DFT results

formula & symmetry & method & bulk modulus B [GPa] & measured \\
\hline
ziesite (copper pyrovanadate) & - & r2SCAN+U & 84 & bulk modulus = 53.9 GPa (single crystal, single-crystal X-ray diffraction in helium) \\
orthorhombic HfAu3 & Pmmn & DFT-r2SCAN & 168 & - \\
orthorhombic NbMn2B4 & Immm & DFT-r2SCAN & 254 & - \\
cubic Ba2FeUO6 & Fm-3m & r2SCAN+U & 146 & - \\
SrMg2Sb2 & P-3m1 & DFT-r2SCAN & 41 & - \\
orthorhombic BaLaCuS3 & Pnma & DFT-r2SCAN & 65 & - \\
orthorhombic Sr4GaSi3 & Pmm2 & DFT-r2SCAN & 43 & - \\
rhombohedral Sn4As3 & R3m & r2SCAN+rVV10 & 40 & - \\
hexagonal PrPd2Ga3 & P6/mmm & DFT-r2SCAN & 117 & - \\
cubic MgTi4O8 & F-43m & DFT-PBEsol & 142 & - \\
rhombohedral K2Cd(CO3)2 & R-3m & DFT-r2SCAN & 60 & - \\
hollandite-type manganese dioxide & - & r2SCAN+U & 139 & MnO2 (phase not stated): bulk modulus = 340 GPa (polycrystal, adiabatic, Birch-Murnaghan fit, initial density 4.31 g/cm3, shock-wave Hugoniot) \\
orthorhombic SrMg5Sn2 & Immm & DFT-r2SCAN & 41 & - \\
orthorhombic Ni7Ge4 & Imm2 & DFT-r2SCAN & 179 & - \\
Mo2Si4O7(PO4)4 & P-1 & r2SCAN+U & 32 & - \\
Ti4O7 & P-1 & DFT-r2SCAN & 202 & - \\
rhombohedral LiLuTeS & R3m & DFT-r2SCAN & 43 & - \\
rhombohedral Sc2S & R-3m & DFT-r2SCAN & 76 & - \\
tetragonal Rb2HgSnTe4 & I-42m & r2SCAN+rVV10 & 20 & - \\
cubic TiV4W & F-43m & DFT-r2SCAN & 203 & - \\
tetragonal AgHg2BS4 & I-4 & DFT-r2SCAN & 72 & - \\
tetragonal Cs3FeBr5 & I4/mcm & DFT-r2SCAN & 12 & - \\
trigonal Mg2CdO3 & P-3m1 & DFT-r2SCAN & 158 & - \\
monoclinic Fe3NiAs4 & Pm & DFT-r2SCAN & 101 & - \\